DFT results

r²SCAN gives Na12V4O15(O2) (P1) a formation energy per atom of -2.24 eV per atom.
As measured, CdAl2O4 (Fd-3m) has a formation enthalpy of -1917 kJ/mol (298 K, Kubaschewski's thermochemical tables). r2SCAN+rVV10 predicts that spinel CdAl₂O₄ (Fd3̄m) has a formation energy per atom of -2.75 eV per atom.
r²SCAN gives the lithium boride LiB₄ (I4₁/amd) a formation energy per atom of 0.03 eV per atom.
r²SCAN gives 2H-CuAlO₂ a formation energy per atom of -2.29 eV per atom.
When FeAsO4 (P21/c) is measured, the formation enthalpy is -899 kJ/mol, or -1.553 eV/atom (298.15 K, calorimetry). r2SCAN+U+rVV10 predicts that FeAsO₄ (P1̄) has a formation energy per atom of -1.52 eV per atom.
r2SCAN+rVV10 predicts that KCu₂PSe₄ (P2₁3) has a formation energy per atom of -0.36 eV per atom.
r²SCAN gives the titanium niobium nitride Ti₇Nb₂N₉ (Fm3̄m) a formation energy per atom of -1.76 eV per atom.
r2SCANh predicts that Ge7OsSi8S32 (P-4) has a formation energy per atom of -0.54 eV per atom.
r²SCAN predicts that Ru8H (P-1) has a formation energy per atom of 0.07 eV per atom.
r²SCAN gives Mg₂PdAu₅Zn₂Al₂ (P3̄m1) a formation energy per atom of -0.46 eV per atom.
GGA-PBEsol predicts that SrB₂O₄ (Pbcn) has a formation energy per atom of -2.77 eV per atom.
r²SCAN gives the barium tin oxide Ba₃SnO₅ (I4/mcm) a formation energy per atom of -2.54 eV per atom.